DFT results

formula, space group, case, experiment, method, remark, result
monoclinic Mn2Fe5CoB4, Pm, -, -, DFT-LDA, -, atomic volume 8.2 Å3/atom
Y2CdS4 thiospinel, -, "(001) biaxial strain, ε∥ = +3%, ε⊥ = 0", -, r2SCAN meta-GGA, -, mean nearest-neighbor separation 2.677 Å; shortest S–neighbor distance in the first coordination shell 2.642 Å; longest S bond length in the first coordination shell 2.789 Å
Mo3Ag, Pm-3n, -, -, LDA (VWN), -, electronic DOS in a window of about ±0.2 eV centered on the Fermi energy 0.750 states/eV per atom
cubic CoPt, Pm-3m, -, "CoPt (P4/mmm): ordered moment 1.7 μB (powder, for Co, neutron diffraction)", r2SCAN+rVV10, -, electronic DOS in a window of about ±0.2 eV centered on the Fermi energy 0.774 states/eV per atom; Fermi velocity averaged over the Fermi surface 4.586 10⁵ m/s; spin polarisation of the electronic states near the Fermi level -77.44 %; largest single-site spin moment (m_max) 2.196 Bohr magnetons
trigonal Cd2AsBr, P3m1, +1% equibiaxial strain in (0001), -, DFT (PBEsol), -, strain energy 1.440 meV/atom; mean in-plane stress σ∥ (positive = tensile) 0.865 GPa
orthorhombic TaNbN2, Pmm2, -, -, DFT (PBEsol), -, unit cell dimension a 2.863 Å; unit-cell parameter b 2.929 Å; c 5.071 Å; theoretical density 11.79 g/cc; mean nearest-neighbor separation 2.208 Å; shortest N–neighbor distance in the first coordination shell 2.201 Å
ReSSe, P-6m2, -, -, vdW-DF, -, electronic DOS in a window of about ±0.2 eV centered on the Fermi energy 0.847 states/eV per atom
orthorhombic Al2SeS, Pmn2_1, uniaxial [001] strain of -1%, -, DFT-LDA, -, computed Eg (direct) 1.608 eV
wurtzite BN, -, uniaxial [1-100] strain of +1%, -, DFT (PBE), -, strain energy 1.627 meV/atom; uniaxial stress σ (positive in tension) 8.846 GPa
orthorhombic Re2Ag, Fmmm, -, -, DFT (PBEsol), -, lowest zone-centre optic mode frequency (negative when imaginary) -63.67 cm⁻¹
P-AuBr, -, -0.8% equibiaxial strain in (001), unstrained AuBr (P42/ncm): volume 28.02 Å³/atom (diffraction), SevenNet-0+D3(BJ) (machine-learned potential), -, atomic volume 27.0 Å3/atom
monoclinic Sn3ZnO4, C2/m, -, -, DFT-LDA, -, hole conductivity effective mass (directional harmonic mean) 1.214 m₀
rhombohedral InB3P2Sb2, R3m, -, -, SevenNet-0 (machine-learned potential), -, formation enthalpy 0.20 eV atom⁻¹
trigonal TiNi3Al2, P-3m1, -, -, DFT (PBEsol), -, atomic volume 12.2 Å3/atom
tetragonal SnBi, I-4m2, +3.6% equibiaxial strain in (100), -, PET-OMat-S (machine-learned potential), -, atomic volume 32.5 Å3/atom
rhombohedral Ta3Co8Al, R3m, -, -, DFT (PBEsol), -, electronic DOS in a window of about ±0.4 eV centered on the Fermi energy 1.281 states/eV per atom; spin polarisation of the electronic states near the Fermi level -13.14 %; largest single-site spin moment (m_max) 0.329 Bohr magnetons
Mn2AlO4, Imma, -, -, SCAN, -, computed band-gap energy 0.00 eV
cubic AsTe, Fm-3m, uniaxial [111] strain of +1.6%, -, CHGNet 0.3.0 (machine-learned potential), -, atomic volume 26.1 Å3/atom
rhombohedral ZnSiN2, R3m, "(0001) biaxial strain, ε∥ = +1.5%, ε⊥ = 0", -, DFT (PBEsol), -, strain energy 5.915 meV/atom; mean in-plane stress σ∥ (positive = tensile) 6.503 GPa
Cr3S4-type Fe3Se4, -, spin polarisation off, -, r2SCAN meta-GGA, -, electronic DOS in a window of about ±0.4 eV centered on the Fermi energy 0.841 states/eV per atom
ScTa, P4/mmm, -, -, SCAN, -, atomic volume 19.7 Å3/atom
rhombohedral Li2BiNbO6, R3, uniaxial [0001] strain of +1%, -, DFT (PBEsol), -, CBM effective mass 0.75 m₀
rhombohedral ZnPbSTe, R3m, -, -, DFT (PBEsol), without LO-TO splitting, highest Γ-point phonon frequency 229 cm⁻¹
TaMoN2, P4/mmm, on the lattice of TaNbN2, -, DFT (PBE), -, electronic DOS in a window of about ±0.2 eV centered on the Fermi energy 0.600 states/eV per atom; largest single-site spin moment (m_max) 0.000 Bohr magnetons